Computed values

At the DFT-r2SCAN level, the (11-20) surface of PbGeTeO6 in P312 (10.2 Å film) shows a calculated band-gap energy of 2.93 eV. At the DFT-r2SCAN level, a neutral S-on-Sb antisite in La3SSb2 in P-3m1 (supercell of 24 atoms) shows a mean radial shift ⟨Δr⟩ of the defect's first neighbours (negative if inward) of -0.095 Å and a largest displacement magnitude among host-lattice atoms of 0.110 Å. At the HSE06+D3 level, strontium dithionate in R3 shows a calculated band-gap energy of 7.05 eV. At the DFT-PBEsol level, AgAuCa4N2 in Amm2 shows a bulk modulus of 62 GPa. According to DFT (LDA), BaGa2Si2 in Cmcm (remark: doubtful: it includes the strain energy of another functional's geometry) has a heat of formation of -0.34 eV atom⁻¹. According to TASK, a neutral Y-site vacancy in Cu6Ge2Y in P4/mmm (supercell of 36 atoms) has a density of electronic states g(E) within roughly 0.4 eV on either side of the Fermi level of 0.286 states/eV per atom. At the DFT-HSE06 level, Ga4SrY in I-4m2 shows a density of electronic states g(E) within roughly 0.4 eV on either side of the Fermi level of 0.448 states/eV per atom. At the r2SCAN+D4 level, Al2InNP2(100) surface in Imm2 (7.5 Å slab) shows an ionization energy of 5.80 eV. According to DFT-HSE06, N2OTaY(010) surface in Pmc21 (6.1 Å slab) has a calculated band-gap energy of 2.55 eV. As measured, bulk N2OTaY (alloy, Pnma) has a band gap of 2.1 eV (diffuse reflectance). At the DFT-HSE06 level, a neutral Se-site vacancy (site 1 of 5) in HfPd4Se5Te5 in P3m1 (supercell of 45 atoms) shows a density of electronic states g(E) within roughly 0.4 eV on either side of the Fermi level of 0.329 states/eV per atom. According to DFT-PBEsol, a neutral Ge-on-Si antisite (site 2 of 2) in ordered Sn0.25Si0.25Ge0.5 in Pmc21 (relative to the pure elements, supercell of 32 atoms) has a formation enthalpy of -0.12 eV. At the SevenNet-0 (machine-learned potential) level, Be substituting for Si (4-fold site) in BaSi4O9 in P-6c2 (1 in 8) shows an energy of substitution of 4.96 eV. According to DFT-PBEsol, Au4NiY5(101) surface in P4/mmm (13.8 Å slab) has a WF of 3.57 eV. According to EAM (force field), MoNiTi4 in P4/mmm has a min. optical phonon freq. at Γ (imag. as negative) of 117.6 cm-1. At the HSE12 level, Al2Ga2NP3(11-20) surface in P3m1 (5.5 Å slab) shows a calculated band-gap energy of 2.33 eV. At the DFT-PBEsol level, Cu5V in P2/m shows a net magnetic moment μ of 0.36 μ_B/atom. According to DFT-r2SCAN, a neutral Fe-on-Mg antisite in FeMg2O4 in Fddd (supercell of 28 atoms) has a density of electronic states g(E) within roughly 0.4 eV on either side of the Fermi level of 0.247 states/eV per atom, a DOS spin polarization near EF of 73.96 %, a total spin magnetic moment of the cell of 22 Bohr magnetons and a maximum local spin moment of 3.740 Bohr magnetons. At the r2SCAN+SOC level, Au2BaInSn in P4/nmm (remark: doubtful: it includes the strain energy of another functional's geometry) shows a heat of formation of -0.64 eV atom⁻¹. According to HISS, InO3Si(11-20) surface in P-31m (4.8 Å slab) (remark: doubtful: it includes the strain energy of another functional's geometry) has a surface energy per unit area of 0.91 J m-2. At the vdW-DF-cx level, H4Mn2O9P2S in P1 (large pair separation) (remark: not the ground state) shows a calculated largest Eg near the Fermi energy of 0.469 eV and a calculated energy gap between occupied and unoccupied states of 0.082 eV. According to DFT-r2SCAN, the (101) surface of Ti3FeIr2 in P4/mmm (8.4 Å film) (remark: doubtful) has a density of electronic states g(E) within roughly 0.2 eV on either side of the Fermi level of 0.640 states/eV per atom. At the DFT-r2SCAN level, Mo-site Mn (15-fold site) in Mo4Ni3 in Cmmm (1 out of 16) shows an a of 4.731 Å, a b-axis lattice constant of 8.197 Å, a lattice parameter c of 4.793 Å, a ⟨dNN⟩ (dopant site, 15-fold coordination) of 2.832 Å and a relative change in volume per atom of 0.080 %. According to DFT-r2SCAN, CoPtCu4 in P-3m1 has a net magnetic moment μ of 0.30 μ_B/atom. According to MS0, Bi-site Ge in AsBiCs2Sr2 in P4mm (1 out of 4) has a total spin magnetic moment of the cell of 1 Bohr magnetons and a maximum local spin moment of 0.267 Bohr magnetons. According to HSEsol, the (11-20) surface of Mg2HgZnTe4 in P3m1 (11.2 Å film) has a calculated lowest direct band-gap energy E_dir of 2.120 eV. At the DFT-PBEsol level, Ag8Al3 in C2/m shows a density of electronic states g(E) within roughly 0.4 eV on either side of the Fermi level of 0.263 states/eV per atom. At the r2SCAN+SOC level, AgAl3Cu3 in R3m shows a density of electronic states g(E) within roughly 0.4 eV on either side of the Fermi level of 0.275 states/eV per atom. According to SOGGA, ordered Ba0.5Ca0.5Au(110) surface in P4/mmm (10.6 Å slab) (remark: doubtful: it includes the strain energy of another functional's geometry) has a surface energy per unit area of 0.62 J m-2. At the DFT-HSE06 level, Ag2Al2Sr(100) surface in I4/mmm (6.5 Å slab) shows a WF of 3.29 eV. At the DFT-r2SCAN level, CO2Zr6(10-10) surface in P-31m (19.5 Å slab) shows a mean NN distance of 2.256 Å, a z_max − z_min of the slab's atomic positions of 17.79 Å and a shortest interatomic contact of 2.138 Å. According to PBEsol+DMFT, Ca2Rh2Fe2AsP3 in C2 has a maximum long-time d-shell magnetic moment in the paramagnetic phase of 0.510 Bohr magnetons, a maximum instantaneous local moment of a d shell of 1.782 Bohr magnetons and a quasiparticle mass enhancement factor m*/mb of 1.427. At the DFT (LDA) level, Al2BP3(100) surface in Imm2 (9.0 Å slab) (remark: doubtful: it includes the strain energy of another functional's geometry) shows a surface energy per unit area of 1.03 J m-2.